DFT results

formula  space group  system  theory  theoretical band-gap energy [eV]  measured
Sr$_{2}$SiS$_{4}$  Ama2, no. 40  -  TPSS  3.59  Sr2SiS4 (monoclinic P21/m): band gap = 4.35 eV (powder, diffuse reflectance)
HgZn$_{2}$Cd$_{2}$STe$_{4}$  P1, no. 1  -  B1WC  1.28  -
Zn$_{4}$S$_{3}$Te  Pm, no. 6  -  r2SCAN meta-GGA  1.34  -
Ag5Se2Cl  C2/m  +0.8% biaxial strain in the (001) plane  mBJ  1.46  -
In5GaN2As4  Cm  -1% biaxial strain in the (010) plane  GAM  0.00  -
ScPtNiGa  P6$_{3}$mc, no. 186  -  HSE06 hybrid DFT  0.00  -
Ti$_{2}$FeN  P6$_{3}$/mmc, no. 194  on the lattice of Hf2FeN  DFT (PBEsol)  0.00  -
Pd$_{5}$Ag$_{2}$Te  I4mm, no. 107  +2.4% uniaxial strain along [001], other dimensions held  HISS  0.00  -
epsilon-Fe  -  +3% uniaxial strain along [1-100], other dimensions held  r2SCAN meta-GGA  0.00  unstrained Fe (phase not stated): band gap = 0 eV (a metal, no gap)
Sn$_{2}$BiNbO$_{6}$  R3, no. 146  -  HSE06 hybrid DFT  2.61  -
Cl  Cmce, no. 64  -  HLE16  3.13  -
C$_{2}$H$_{12}$B$_{2}$N$_{2}$  P2$_{1}$/c, no. 14  at 4 GPa  HSE06+D3  7.63  -
Cu$_{4}$AlGa$_{2}$BS$_{8}$  C2, no. 5  -1.5% biaxial strain in the (001) plane  PBE0  3.52  -
TiS2  P63mc  -  QSGW  0.92  TiS2 (CdI2 type, P-3m1): band gap = 0.3 eV (single crystal)
Cr$_{3}$Co  Pm$\bar{3}$n, no. 223  -  HSE06 hybrid DFT  0.00  -
ZrMo3V2N6  P3m1  -  AM05  0.00  -
CaFeSi$_{2}$  Cmcm, no. 63  at 7.5 GPa  mTASK  0.00  -
TeF$_{6}$  Im$\bar{3}$m, no. 229  at 6 GPa  RS-DDH  10.73  -
CdHg$_{3}$S$_{4}$  I$\bar{4}$2m, no. 121  -  DFT (PBEsol)  0.00  -
SnSi2O6  C222  +2.4% biaxial strain in the (001) plane  HSE06@PBE  5.19  -
C$_{2}$N$_{2}$Se  Pbca, no. 61  on the lattice of C2N2S  r²SCAN+D3(BJ)  3.59  -
Sc$_{5}$Co$_{4}$Pd  P4/mmm, no. 123  -2% biaxial strain in the (001) plane  N12  0.00  -
TaTiAl$_{10}$  R$\bar{3}$, no. 148  -  LAK  0.00  -
Nb2AlGa  C2/c  -  OFR2  0.00  -